Calculated properties

C14H6Br2O2 (P-1), at 8 GPa
functional: rVV10
mean atomic volume: 9 Å³/atom
expt.: C14H6Br2O2 (P-1) at ambient pressure: volume = 11.91 Å³/atom (100 K, diffraction)

MnTe (manganese telluride) (I4̄m2)
functional: PBEsol+SOC
largest local spin magnetic moment μ_spin: 4.135 μB
magnitude of the largest atomic orbital magnetic moment: 0.037 μB
expt.: MnTe (P63/mmc): ordered moment = 4.35 μB (single crystal, for Mn, single-crystal neutron diffraction at 90 K)

Ga4AlBN6 (R3)
functional: HSE06
computed band gap: 4.1 eV

TaCrFe4 (P-3m1), on the lattice of TaMoFe4
functional: r²SCAN
magnetic moment per atom: 1.8 μ_B/atom

LaCuO3 (R-3c)
functional: v2-sregTM
density of states within about 0.2 eV of the Fermi energy: 0.261 states/eV per atom

Ti2MoAl (P4/mmm)
functional: r²SCAN
density of states within about 0.2 eV of the Fermi energy: 0.610 states/eV per atom
mean magnitude of the group velocity on the Fermi surface: 3.859 10⁵ m/s
GH: 62.56 GPa
polycrystalline Young's modulus (Hill): 164.0 GPa
elastic stiffness coefficient c11: 238.9 GPa
elastic stiffness coefficient c12: 111.1 GPa

RuCu3Al3 (R3m)
functional: r²SCAN
formation energy per atom: -0.2 eV per atom

Ti₃ZrC₃ (Cmcm), cell parameters taken from Ti₃VC₃
functional: GGA-PBEsol
θD from elastic constants: 781.6 K

NbPtS2Se2 (Pm), at 2 GPa
functional: r²SCAN+D3(BJ)
density of states within about 0.2 eV of the Fermi energy: 0.476 states/eV per atom

WSn2O6 (P42/mnm)
functional: r²SCAN
remark: doubtful: two programs disagree under PBEsol
R at 589 nm: 19.88 %

Sr2Ni4Mg3Zn3 (P6/mmm)
functional: HISS
computed band gap: 0.0 eV

Nb₃Cr₅ (Cmmm)
functional: PET-OMat-S (machine-learned potential)
B0: 199 GPa

LaPd6Pb (P4/mmm)
functional: GGA-PBEsol
B0: 143 GPa

Ni₅CuGe₂ (R3̄m)
functional: PET-OMat-S (machine-learned potential)
formation energy per atom: -0.2 eV per atom

SnPdTe₃Se (P3m1)
functional: MACE-MPA-0 (machine-learned potential)
mean atomic volume: 27 Å³/atom

imiterite Ag₂HgS₂
functional: r²SCAN
formation energy per atom: -0.2 eV per atom